Simulation summary

Compound, Symmetry, System, Method, Remark, Result, lab value
monoclinic Li4NbFe3O12, "P2, monoclinic", -, r2SCAN, not the ground state, cell length a 4.817 Å; lattice parameter b 8.110 Å; c lattice constant 4.865 Å, -
Pb5Se4Te, Immm, -, r2SCAN, -, cell length a 4.416 Å; lattice parameter b 6.267 Å; c lattice constant 22.09 Å; crystal density 8.037 g/cm³; average nearest-neighbour interatomic distance 3.090 Å; closest atom–atom distance 3.069 Å, -
monoclinic In3GaP2Sb2, "Pm, monoclinic", "substitutional Al impurity at the In site (site 1 of 3), 1/12 substitution", r2SCAN, -, cell length a 7.446 Å; lattice parameter b 4.301 Å; c lattice constant 7.538 Å; ⟨d⟩ from the doped site to its 4 NNs 2.535 Å; volumetric strain based on volume per atom -1.320 %, -
delafossite copper indium oxide, -, "substitutional Nb impurity at the In site, doped with 25% niobium", r2SCAN, -, cell length a 3.332 Å; c lattice constant 17.27 Å, -
monoclinic CoCu5Al4, "C2/m, monoclinic", -, r2SCAN, -, cell length a 11.87 Å; lattice parameter b 4.030 Å; c lattice constant 6.808 Å; crystal density 6.012 g/cm³; average nearest-neighbour interatomic distance 2.416 Å; β (conventional cell) 124.7 degrees, -
Hf4S4SeTe3, P3m1, "P substituting for S (site 2 of 4), 1 in 12", r2SCAN+D3(BJ), -, cell length a 3.754 Å; c lattice constant 24.90 Å; ⟨d⟩ from the doped site to its 3 NNs 2.540 Å; volumetric strain based on volume per atom -1.155 %, -
orthorhombic La3AgN, "Cmcm, orthorhombic", -, PBEsol, -, cell length a 3.689 Å; lattice parameter b 13.45 Å; c lattice constant 10.01 Å, -
tetragonal Hf3TaRu2, "P4/mmm, tetragonal", -, r2SCAN, -, cell length a 3.227 Å; c lattice constant 10.29 Å, -
C40 niobium digermanide, -, -, r2SCAN, -, cell length a 4.980 Å; c lattice constant 6.775 Å, "a = 4.96, c = 6.77 Å (hexagonal)"
PtAuAl2, P21/c, -, r2SCAN, "doubtful: the k-mesh, or the interpolation on it, may be too coarse", cell length a 6.963 Å; lattice parameter b 6.391 Å; c lattice constant 5.889 Å, -
rhombohedral Hf4TiV2N7, "R3m, rhombohedral", -, PBEsol, not the ground state; doubtful, cell length a 3.093 Å; c lattice constant 52.17 Å, -
ZrS, P4/nmm, -, r2SCAN, -, cell length a 3.601 Å; c lattice constant 5.549 Å, "a = 3.55, c = 6.31 Å (tetragonal)"
rhombohedral MgSnIn4S8, "R3m, rhombohedral", "substitutional Hg impurity at the In site (6-fold site), 1/8 substitution", r2SCAN, -, cell length a 7.794 Å; c lattice constant 18.86 Å; ⟨d⟩ from the doped site to its 6 NNs 2.720 Å; volumetric strain based on volume per atom -0.629 %, -
CaCu4Si3, P4/mmm, "Bi substituting for Si (5-fold site), 1 in 12", r2SCAN, -, cell length a 4.062 Å; c lattice constant 7.600 Å; ⟨d⟩ from the doped site to its 5 NNs 2.738 Å; volumetric strain based on volume per atom 3.553 %, -
monoclinic Sr3GaSb3, "P2_1/c, monoclinic", "substitutional Si impurity at the Ga site (site 1 of 2), 1/8 substitution", r2SCAN, -, cell length a 11.81 Å; lattice parameter b 14.57 Å; c lattice constant 13.57 Å; ⟨d⟩ from the doped site to its 4 NNs 2.700 Å; volumetric strain based on volume per atom -0.164 %, -
monoclinic CaP2N4, "Cc, monoclinic", "substitutional Mo impurity at the P site (site 2 of 2), 1/8 substitution", HSE06, -, cell length a 7.202 Å; lattice parameter b 11.83 Å; c lattice constant 5.338 Å; ⟨d⟩ from the doped site to its 4 NNs 1.877 Å; volumetric strain based on volume per atom 5.997 %, -
In6AlAs6Sb, Cm, -, r2SCAN, -, cell length a 7.482 Å; lattice parameter b 4.315 Å; c lattice constant 24.94 Å, -
1T'-tantalum ditelluride, -, "substitutional La impurity at the Ta site (site 2 of 2), doped with 5.56% lanthanum", r2SCAN+D3(BJ), "doubtful: the cells may differ in a second way, such as a distortion that only some of them made, so their differences needn't come from the stated change", cell length a 15.01 Å; lattice parameter b 3.695 Å; c lattice constant 9.421 Å; volumetric strain based on volume per atom 2.520 %, -
trigonal MnFe2Co4Pd2, "P3m1, trigonal", "substitutional Ni impurity at the Pd site (site 2 of 2), doped with 12.5% nickel", r2SCAN, -, cell length a 2.653 Å; c lattice constant 18.37 Å; ⟨d⟩ from the doped site to its 12 NNs 2.626 Å; volumetric strain based on volume per atom -1.177 %, -
InAl5AsSb5, P3m1, "Ge substituting for Al (site 1 of 5), 1 in 20", r2SCAN, -, cell length a 4.373 Å; c lattice constant 21.30 Å; ⟨d⟩ from the doped site to its 4 NNs 2.723 Å; volumetric strain based on volume per atom 0.435 %, -
tetragonal Ru2Al3, "I4/mmm, tetragonal", "substitutional Ag impurity at the Ru site, 1/10 substitution", r2SCAN, -, cell length a 3.082 Å; c lattice constant 14.44 Å; ⟨d⟩ from the doped site to its 14 NNs 2.836 Å; volumetric strain based on volume per atom 1.458 %, -
monoclinic LaTaO4, P21/c, -, HSE06, -, cell length a 7.691 Å; lattice parameter b 5.559 Å; c lattice constant 7.799 Å; β (conventional cell) 101.2 degrees, "a = 7.63, b = 5.579, c = 7.822 Å (monoclinic P21/c, ceramic, 303 K, powder diffraction, on the paper's own axes)"
monoclinic W2OF8, "C2/m, monoclinic", -, r2SCAN+rVV10, -, cell length a 5.881 Å; lattice parameter b 8.685 Å; c lattice constant 6.520 Å, -
monoclinic LaCO, "C2/m, monoclinic", "substitutional Y impurity at the La site, 1/8 substitution", PBEsol, -, cell length a 6.961 Å; lattice parameter b 3.933 Å; c lattice constant 7.212 Å; ⟨d⟩ from the doped site to its 4 NNs 2.295 Å; volumetric strain based on volume per atom -2.324 %, -